With MS-PBEl, we obtain for ZrNiCuAl (F-43m) (+0.75% biaxial strain in the (001) plane) an average volume per atom of 15 Å3/atom.
With MEAM (force field), we obtain for CoMn (Cmmm) (remark: not the ground state) an average volume per atom of 11 Å3/atom.
Calculations on Ge3Si2 (R-3m) with DFT-HSE06 yield an average volume per atom of 22 Å3/atom.
With r²SCAN+SOC, we obtain for NiCuMo₂ (Pmm2) an average volume per atom of 13 Å3/atom.
Calculations on SrTe (P63/mmc) (-2.4% uniaxial strain along [11-20]) with DFT-PBEsol yield an average volume per atom of 36 Å3/atom.
With DFT-r2SCAN, we obtain for CaNaP (P6̄2m) an average volume per atom of 23 Å3/atom.
With DFT (LDA), we obtain for HfRh4Zn2Al (P4/mmm) an average volume per atom of 14 Å3/atom.
Calculations on RuSrBa₂Se₆ (R3̄) with DFT-r2SCAN (remark: doubtful) yield an average volume per atom of 30 Å3/atom.
Calculations on In2GaAlAs4 (Pm) with AM05 yield an average volume per atom of 26 Å3/atom.
Calculations on Cu₃N (Pm3̄m) (uniaxially strained by +1.5% along [111]) with AM05 yield an average volume per atom of 13 Å3/atom. In experiments on unstrained Cu3N (Pm-3m), the volume is 13.87 Å³/atom (diffraction).
With PBEsol0, we obtain for HfCaO₃ (R3c) an average volume per atom of 13 Å3/atom.
Calculations on AlAg₈ (I4/mmm) (under biaxial strain of +3% in the (110) plane) with DFT-HSE06 yield an average volume per atom of 18 Å3/atom.
Calculations on RbICl₂ (R3̄m) with PET-OMat-S (machine-learned potential) yield an average volume per atom of 36 Å3/atom.
Calculations on Cd₇S₄Te₃ (Imm2) with DFT-HSE06 yield an average volume per atom of 29 Å3/atom.
With rigid-ion Morse (force field), we obtain for Al₂SrO₄ (C2) an average volume per atom of 13 Å3/atom. In the lab, Al2SrO4 (P21) shows a volume of 13.71 Å³/atom (diffraction).
With OFR2, we obtain for BaPdZn2 (R-3m) (+1.2% biaxial strain in the (0001) plane) an average volume per atom of 24 Å3/atom.